Simulation summary

cubic (3C) BP layer with a thickness of 6 µm and a doping density of 2 × 10¹⁵ cm⁻³ by Quantum ESPRESSO (PBE) (remark: an upper limit) → log10 of the tunneling current density at breakdown -20 A/cm²
Cs3Bi2Br9 in P-3m1 by r2SCAN+rVV10 → average volume per atom 37.8 Å3/atom; vs observed: volume 38.79 Å³/atom (diffraction)